| compound | space group | case | theory | result | measured |
|---|---|---|---|---|---|
| gamma′-TiCo$_{3}$ | - | - | DFT (PBE) | density of states within about 0.2 eV of the Fermi energy 1.130 states/eV per atom; average band velocity magnitude at E$_{F}$ 2.449 10⁵ m/s; maximum local spin moment 1.067 μ_B | - |
| Ba$_{2}$SnTiO$_{6}$ | #225 | - | DFT (PBE) | ΔE (vs. P4/mmm phase) -8.16 meV atom⁻¹ | - |
| B1 aluminium nitride | - | - | GW (G0W0 from PBE) | calculated E$_{gap}$ 6.1 eV | AlN (phase not stated): band gap = 6.2 eV (extrapolated to 0 K, Varshni fit) |
| Al$_{6}$As$_{5}$Sb | #156 | -0.5% equibiaxial strain in (0001) | DFT (PBE) | volume 24 A^3/atom | - |
| Ni3Pb2S2 | R-3m | - | vdW-DF2 | volume 20 A^3/atom | volume = 17.51 Å³/atom (diffraction) |
| WC-type NbN | P-6m2 | - | DFT (PBEsol) | density of states within about 0.2 eV of the Fermi energy 0.118 states/eV per atom; modulus of rigidity (Hill average) 227.7 GPa; VRH Young's modulus 557.9 GPa; C$_{11}$ 603.0 GPa; C$_{12}$ 221.6 GPa; C$_{13}$ 148.4 GPa | NbN (hexagonal epsilon, P63/mmc): shear modulus = 201 GPa (ceramic, 300 K, ultrasonic measurements); NbN (ε, hexagonal, P63/mmc): Young's modulus = 480 GPa |
| TiPtSi2 | Pm | +3% uniaxial strain along [100] | DFT (PBEsol) | longest Ti–neighbour distance in the first coordination sphere 3.107 angstrom; average Poisson strain -1.316 % | - |
| ordered RuCl0.5Br2.5 | Amm2 | -1.5% uniaxial strain along [100] | PBE+D3(BJ) | density of states within about 0.2 eV of the Fermi energy 0.710 states/eV per atom; E(ε) − E(0) 1.336 meV atom⁻¹; uniaxial tensile stress (negative in compression) -1.327 GPa | - |
| PtPdSi2 | Pmn21 | - | DFT (PBEsol) | cell length a 3.542 angstrom; lattice parameter b 5.550 angstrom; c 5.982 angstrom; volumetric mass density 10.10 g/cm3; ⟨d$_{NN}$⟩ 2.423 angstrom; shortest Pt nearest-neighbour distance 2.432 angstrom | - |
| purple plague (AuAl$_{2}$) | #225 | -0.8% strain applied along the [001] axis | EAM (force field) | lowest zone-centre optic mode frequency (negative when imaginary) 163.7 cm^-1 | - |
| PbS (lead sulphide) | - | nanosheet, cell parameters taken from PbSe | DFT (LDA) | E$_{vac}$ − E$_{CBM}$ 3.4 eV | - |
| YInN$_{2}$ | #166 | under 1.5 GPa pressure | DFT (PBE) | volume 14 A^3/atom | - |